C4H4ClN3 (Cmce): calculated and measured properties

Volume
- calculated, r²SCAN+rVV10: 10.35 Å³/atom
- lab: 11.19 Å³/atom (293 K, diffraction)